1. trigonal CsScCdBr6 in P312, no. 149, neutral Br-site vacancy (VBr), 27-atom cell, from the pure elements: MS2 (remark: doubtful: it includes the strain energy of another functional's geometry) E_form 3.32 eV
2. TiCoSi4 in R-3m, Al substituting for Si (6-fold site), 1 in 16: DFT (r2SCAN) unit-cell edge length a 3.634 Å, c-axis lattice parameter 22.95 Å, ⟨d⟩ from the doped site to its 6 NNs 2.452 Å, change in average atomic volume 0.933 %
3. ZrIrAs in Imm2, neutral As interstitial, 24-atom cell, from the pure elements: vdW-DF-cx (remark: doubtful: it includes the strain energy of another functional's geometry) E_form 2.50 eV
4. pyrite-type SnO2 in Pa-3: hybrid DFT (HSE06) calculated width of the largest electronic gap close to EF 2.654 eV, calculated energy gap between occupied and unoccupied states 2.654 eV [experimental value: SnO2 (P42/mnm): band gap 3.7 eV (n-type)]
5. tetragonal ZrAuCu in I4mm, no. 107, (100) surface plane, 3.4 Å film: hybrid DFT (HSE06) (remark: doubtful: it includes the strain energy of another functional's geometry) surface formation energy 1.75 J/m²
6. Nb8In in I4/mmm: PET-OMAD-S (machine-learned potential) lowest Γ-point phonon frequency excluding acoustic modes (imaginary reported as negative) 70.06 cm⁻¹
7. wurtzite BeO in P63mc, Ge substituting for Be, 1 in 36: DFT (r2SCAN) ΔE_sub 8.49 eV
8. Pb8Se3Te2S3 in P2/m: DFT (r2SCAN) E_form -0.59 eV/atom
9. monoclinic In6GaAlN8 in Cm, no. 8, neutral N-site vacancy (VN) (site 4 of 8), 32-atom cell: DFT (r2SCAN) average outward relaxation of the first-neighbor shell around the defect -0.004 Å, largest displacement of a host atom 0.202 Å
10. tetragonal LaSn2O6 in I-42m, no. 121: DFT (r2SCAN) E_form -2.06 eV/atom
11. trigonal Hf3S4Se2 in P31m, no. 157, sheet, 1 layer: vdW-DF3-opt2 (remark: doubtful) valence band maximum below the vacuum level 6.19 eV
12. LiNbO3-type MgTiO3, (11-20) surface plane, 7.6 Å film: vdW-DF3-opt1 valence band maximum below the vacuum level 7.18 eV
13. Mn3Ga4 in R-3m: DFT (r2SCAN) net magnetization 1.14 μB per atom
14. orthorhombic Rh2Sn in Pnma, no. 62: DFT (r2SCAN) unit-cell edge length a 5.547 Å, lattice constant b 4.224 Å, c-axis lattice parameter 8.051 Å, ρ 11.43 g/cc, mean nearest-neighbour distance 2.655 Å, average distance from Rh to its 13 nearest neighbors 2.869 Å [experimental value: a = 5.52, b = 4.221, c = 8.209 Å (diffraction, on the paper's own axes)]
15. cubic ZrFeCoIn in F-43m, no. 216, Ta substitutional on Zr (TaZr), 25% Ta: SCAN electronic density of states near the Fermi level (within about 0.4 eV) 0.705 states/eV per atom
16. cubic Ni6In2C in Fm-3m, no. 225, neutral C-site vacancy (VC), 36-atom cell, from the pure elements: DFT (PBEsol) E_form 0.52 eV